First-principles data

PBEsol predicts that a (110)-oriented MnCo$_{3}$ surface [No. 123] (film thickness 5.9 Å) has a density of states within about 0.2 eV of the Fermi level of 1.167 states/eV per atom, a spin polarisation near the Fermi level of -43.58 % and a largest spin moment on one atom of 3.373 μB.
PBEsol predicts that a sheet of MoSTe (remark: doubtful) has an electron affinity of 4.05 eV.
PBEsol predicts that the (110) surface of Ba2LiOsO6 [Fm-3m] (5.7 Å film) has a surface energy of 0.67 J/m2.
PBEsol gives a (010)-oriented iron tetraboride surface [No. 58] (film thickness 5.3 Å) a surface energy of 4.04 J/m2.
PBE predicts that a (10$\bar{1}$0)-oriented MgZrN$_{2}$ surface [No. 166] (film thickness 3.7 Å) has an electron affinity of 3.29 eV.
PBEsol gives HfPtSi [No. 62] a volume of 15.8 Å³/atom. Experiment gives it a volume of 15.91 Å³/atom (diffraction).
PBEsol gives substitutional In on the Sn site (In$_{\mathrm{Sn}}$) in a sheet of HfSnSe$_{4}$ (doped with 25% indium) a work function of 5.94 eV.
PBEsol gives Hf$_{3}$CN$_{2}$ [No. 71] a volume of 11.6 Å³/atom.
r²SCAN gives a neutral vacancy on the Pb sublattice (V$_{\mathrm{Pb}}$) in A15 Nb$_{3}$Pb (supercell of 32 atoms) a mean outward shift of the defect site's first shell of neighbours of -0.075 Å and a largest shift of a host atom of 0.077 Å.
PBEsol predicts that CsRbBi$_{2}$F$_{8}$ [No. 10] (remark: doubtful: the cell and its end members may not have kept one structure) has an energy of mixing from RbBiF4 and CsBiF4 in the R-3m structure of 1.373 meV/atom.
PET-OMat-S (machine-learned potential) gives Cd substituting for Ag (site 4 of 4) in Ag6AlSn [Pmm2] (1 in 24) a substitution energy of 0.11 eV.
r²SCAN predicts that Sc2TaNbN4O2 [Amm2] has a density of 4.584 g/cm³, a mean distance to the nearest neighbour of 1.950 Å, a lattice constant a of 5.625 Å, a lattice constant b of 5.500 Å, a lattice constant c of 10.58 Å and a mean distance from Nb to its 5 nearest neighbours of 2.011 Å.
PBEsol predicts that LuScGa$_{2}$O$_{6}$ [No. 164] has a bulk modulus of 192 GPa.
PBE predicts that Ga$_{6}$P$_{5}$As [No. 5] has a hole mass (harmonic mean over directions) of 0.176 m_e, a shear modulus (Hill average) of 49.48 GPa and a Young's modulus (Hill average) of 121.3 GPa.
PBE predicts that the (100) surface of NbCoNiSi2 [I-4m2] (3.6 Å film) (remark: doubtful: it includes the strain energy of another functional's geometry) has a surface energy of 2.35 J/m2.
HSE06@PBE gives a (110)-oriented zincblende cadmium sulphide surface [No. 216] (film thickness 4.2 Å) an ionization energy of 6.66 eV. Experimentally, CdS (phase not stated) has an ionisation energy of 6.7 eV (single crystal, (110) face, 1x1 surface).
PET-OMat-S (machine-learned potential) gives a neutral vacancy on the S sublattice (V$_{\mathrm{S}}$) (next to 3 Ti) in NbTiS$_{4}$ [No. 187] (24-atom cell, chemical potentials of the pure elements) (remark: doubtful: it includes the strain energy of another functional's geometry) a defect formation energy of 1.08 eV.
PBE predicts that a (100)-oriented Ruddlesden-Popper rubidium tetrachlorocadmate surface (film thickness 13.0 Å) has an electron affinity of 3.05 eV.
MACE-MPA-0+D3(BJ) (machine-learned potential) gives Sb$_{4}$Se$_{3}$Te$_{3}$ [No. 2] a volume of 29.3 Å³/atom.
SevenNet-l3i5 (machine-learned potential) predicts that W$_{3}$Ge$_{2}$Si$_{4}$ [No. 12] has a volume of 14.2 Å³/atom.
PBEsol gives a (10$\bar{1}$0)-oriented 1T-rhodium ditelluride surface [No. 164] (film thickness 6.8 Å) a work function of 4.76 eV.
PBEsol predicts that N substituting for C in Nb2CAs MAX phase [P63/mmc] (1 in 8) has a lattice constant a of 3.295 Å, a lattice constant c of 11.91 Å, a mean distance from the doped site to its 6 nearest neighbours of 2.203 Å and a change in volume per atom of -0.227 %.
PBE gives a neutral vacancy on the Al sublattice (V$_{\mathrm{Al}}$) in GaAlP$_{2}$ [No. 156] (supercell of 36 atoms) a mean outward shift of the defect site's first shell of neighbours of -0.066 Å and a largest shift of a host atom of 0.068 Å.
PBEsol predicts that K2BiSbTe4 [C2/m] has a volume of 35.3 Å³/atom.